orthorhombic IrPdSi2 (space group Pmm2, #25) was studied in DFT-PBEsol, where its density of electronic states g(E) within roughly 0.4 eV on either side of the Fermi level equals 0.294 states/eV per atom.
Within DFT-r2SCAN, hexagonal Ni6WTa (space group P-6m2, #187) ((0001) in-plane biaxial strain of -0.8%) is found to have an out-of-plane strain ε_⊥ for the (0001) orientation of 0.567 %.
Within DFT-PBE, AuNi (space group P4/mmm) is found to have an atomic volume of 14.4 Å3/atom.
cubic Mo3Ta (space group Pm-3n, #223) was studied in DFT-PBEsol, where its density of electronic states g(E) within roughly 0.2 eV on either side of the Fermi level equals 0.863 states/eV per atom.
Within WC, cubic lead(II) telluride (PbTe) (space group Pm-3m, #221) is found to have a density of electronic states g(E) within roughly 0.2 eV on either side of the Fermi level of 0.605 states/eV per atom and an average band velocity magnitude at E_F of 6.021 10⁵ m/s.
rhombohedral KNbO3 (space group R3m) was studied in SevenNet-0+D3(BJ) (machine-learned potential), where its bulk modulus K equals 123 GPa. Experiment gives KNbO3 (perovskite, Amm2) a bulk modulus of 138 GPa.
Within DFT-PBE, CoNi3B2 (space group C2) (-2.4% biaxial strain in the (100) plane) is found to have a magnetic moment of 0.00 μB per atom.
orthorhombic GeSi3O8 (space group Cmmm, #65) was studied in HSE06@PBE, where its computed smallest direct gap equals 5.554 eV.
Within PET-OMat-S (machine-learned potential), tetragonal HfPbCa2O6 (space group I4/m, #87) (remark: without LO-TO splitting) is found to have a highest Γ-point phonon frequency of 746 1/cm.
tetragonal TaSi5Ge6 (space group P-4m2, #115) was studied in vdW-DF, where its density of electronic states g(E) within roughly 0.4 eV on either side of the Fermi level equals 0.311 states/eV per atom.
full-Heusler AlFe2Ta (space group Fm-3m, #225) was studied in GW (G0W0@PBEsol) (remark: doubtful: the step to a band edge, which was taken from another method's bands, may not hold here), where its computed band gap equals 0.54 eV.
Within DFT-PBE, tetragonal MnZnF4 (space group P4/mmm, #123) is found to have a largest normal-mode wavenumber at the simulation cell's Brillouin-zone center of 423.6 1/cm and a maximum spin magnetic moment on a single atom of 4.329 μ_B.
monoclinic zirconium orthosilicate (ZrSiO4) (space group Cm, #8) was studied in DFT-r2SCAN, where its atomic volume equals 23.4 Å3/atom. As measured, ZrSiO4 (I41/amd) has a volume of 10.90 Å³/atom (diffraction).
Within DFT-r2SCAN, SnSi3C2Ge2 (space group Pm) is found to have a min. Sn–1NN distance of 2.225 angstrom and a largest Sn–ligand distance in the first coordination shell of 2.246 angstrom.
Within DFT-PBE, trigonal Sc2CS (space group P3m1, #156) ((0001) in-plane biaxial strain of -2.25%) is found to have an atomic volume of 19.6 Å3/atom.
CaI2 (space group Pnnm) (+0.8% uniaxial strain along [010]) was studied in DFT-r2SCAN, where its static dielectric constant ε_0 equals 7.2.